Computed values

Crystal & Symmetry & System & Functional & Remark & Calculated band gap [eV] & lab value \\
\hline
KCuO & #63 & - & r2SCAN+D4 & - & 1.33 & - \\
Sr$_{2}$P$_{2}$O$_{7}$ & #12 & sheared by +2.25% between the [001] and [010] axes & DFT-HSE06 & - & 6.74 & - \\
PdNiP & #189 & at the lattice parameters of PdNiAs & r2SCAN+rVV10 & - & 0.00 & - \\
Ge2TiF8 & C2/m & - & DFT (LDA) & doubtful: it relaxed to a cell whose proportions differ from the given one's by over 8% & 2.42 & - \\
InSi & #63 & - & LAK & - & 0.00 & - \\
ZrRuZn$_{2}$ & #123 & - & DFT-PBEsol & - & 0.00 & - \\
Hf$_{2}$C & #166 & - & DFT-HSE06 & - & 0.00 & - \\
Sc$_{2}$Te$_{2}$Se & #9 & sheared by +3% between the [010] and [001] axes & DFT-HSE06 & - & 1.19 & - \\
Cu$_{2}$InGaSe$_{4}$ & #82 & - & DFT-PBEsol & - & 0.00 & - \\
tetragonal Cs2ThBr5I & I4mm & +1.6% strain along [100], no Poisson relaxation & r2SCAN+rVV10 & - & 4.11 & - \\
SrCd2O3 & Cmmm & on the lattice of SrCu2O3 & HSE12s & doubtful & 0.68 & - \\
YNi6P4 & P-6m2 & - & DFT-HSE06 & - & 0.00 & - \\
ordered In$_{0.5}$Al$_{0.5}$N & #26 & - & HSE03 & - & 2.29 & In0.5Al0.5N (alloy, wurtzite, P63mc): optical gap 2.56 eV (film, sputtered on sapphire, degenerate n-type 10^20-10^21 cm-3, Burstein-Moss shifted) \\
Cs2KCo3Se6 & C2/m & - & DFT-HSE06 & - & 1.59 & - \\
monoclinic ZrO$_{2}$ & #14 & - & BEEF-vdW & - & 3.72 & band gap 5.5 eV \\
RbKSeS & P3m1 & - & r2SCAN50 & - & 4.57 & - \\
Nb$_{7}$W & #139 & - & OFR2 & - & 0.00 & - \\
ordered Sn$_{0.4}$Si$_{0.3}$Ge$_{0.3}$ & #8 & - & DFT (LDA) & - & 0.00 & - \\
BeCdO$_{2}$ & #31 & - & evGW0@r2SCAN & - & 2.90 & - \\
ScCo$_{4}$Zn & #216 & uniaxial [111] strain of +4.5% & DFT-r2SCAN & - & 0.00 & - \\
Mg2NH & R-3m & - & DFT-HSE06 & - & 3.21 & - \\
AgSnGaF$_{6}$ & #143 & +3% (0001) biaxial strain, out-of-plane dimension fixed & RS-DDH & - & 6.40 & - \\
PdCuSc$_{2}$ & #225 & at the lattice parameters of PdCuAl$_{2}$ & sX-LDA & - & 0.00 & - \\
Ta$_{2}$NbSb & #40 & - & DFT (LDA) & - & 0.00 & - \\
VMo & #129 & superlattice with 2/2 periodicity & HISS & - & 0.00 & - \\
RbCd$_{5}$ & #191 & - & r2SCAN+SOC & - & 0.00 & - \\
RbLiGeF$_{6}$ & #149 & sheared by +2.4% between the [0001] and [1$\bar{1}$00] axes & DFT-HSE06 & - & 8.71 & - \\
Ti2PtNiGe2 & R3m & - & evGW0@r2SCAN & - & 1.10 & - \\
cubic K$_{2}$LiAlF$_{6}$ & #225 & - & DFT-HSE06 & - & 10.27 & - \\
RbCa2TaO5 & Immm & - & evGW0@r2SCAN & - & 5.55 & - \\
Hf$_{3}$GeO$_{8}$ & #121 & - & DFT-PBEsol & - & 4.56 & - \\
VW$_{2}$ & #164 & - & DFT-r2SCAN & - & 0.00 & - \\